Calculated properties

formula & symmetry & case & measured & theory & result \\
\hline
hexagonal Al$_{3}$Mn$_{3}$Rh$_{2}$ & P-6m2, hexagonal & - & - & DFT (PBE) & net spin moment 1.33 Bohr magnetons per atom \\
Hf2NbTiO8 & P-42m & -0.8% uniaxial strain along [001] & - & DFT (PBE) & largest atomic spin magnetic moment 0.708 Bohr magnetons; energy relative to the unstrained structure 0.915 meV/atom; longitudinal stress in uniaxial tension (+) or compression (−) -3.068 GPa \\
tetragonal Hf$_{2}$O$_{8}$SiTi & I-4m2, tetragonal & - & - & GW (G0W0 from PBE) & theoretical direct band gap 6.138 eV \\
WO3 & P4/nmm & - & volume = 13.83 Å³/atom (diffraction) & DFT (PBE) & average volume per atom 14.3 A^3/atom \\